Formula  Symmetry  Case  Functional  Result  expt.
rhombohedral barium metatitanate  -  -  DFT (LDA)  volume 12.4 A^3/atom  volume = 12.84 Å³/atom (diffraction)
zirconium(IV) silicate  F-43m, #216  -1.5% (110) biaxial strain  DFT-PBEsol  ρ 2.196 g cm⁻³; average nearest-neighbor distance 1.673 angstrom; d_min(Zr–first shell) 1.927 angstrom; largest Zr–ligand distance in the first coordination shell 1.945 angstrom; lattice strain perpendicular to the (110) planes 2.002 %  unstrained ZrSiO4 (phase not stated): density = 4.68 g/cm³
GaScY₆N₈  C2/m, #12  -  DFT (LDA)  volume 13.1 A^3/atom  -
SnHfPb₂O₆  P4/mmm, #123  5 GPa  DFT-PBEsol  average electron effective mass 0.27 mₑ  -
Co₃GeSi₂  Cmmm, #65  +2% (010) biaxial strain  DFT-PBEsol  magnetization M 0.29 Bohr magnetons per atom  -
ZrPbO₂Se  P4/mmm, #123  -  DFT-PBEsol  lowest zone-center optical phonon frequency (negative if imaginary) -193.4 cm⁻¹  -
SnSi₂  P3m1, #156  with the lattice vectors of GeSi₂  DFT-PBEsol  density of states within about 0.4 eV of the Fermi energy 0.119 states/eV per atom  -
SbB5P6  Amm2  -  GFN1-xTB (tight binding)  density of states within about 0.4 eV of the Fermi energy 0.235 states/eV per atom  -
W3MoS2Se6  P3m1  -  LDA (VWN)  computed energy gap 0.55 eV  -
lead(II) zirconate  P4mm, #99  -  DFT-HSE06  computed energy gap 3.21 eV  -
Sb₂WO₆  Aea2, #41  +4.5% (010) biaxial strain  DFT-PBEsol  volume 14.0 A^3/atom  unstrained Sb2WO6 (P-1): volume = 14.04 Å³/atom (295 K, diffraction)
TeO2  P42/mnm  -  DFT-PBE  ΔEf -0.65 eV/atom  TeO2 (P41212): formation enthalpy = -77.1 kcal/mol, or -1.11 eV/atom (298 K)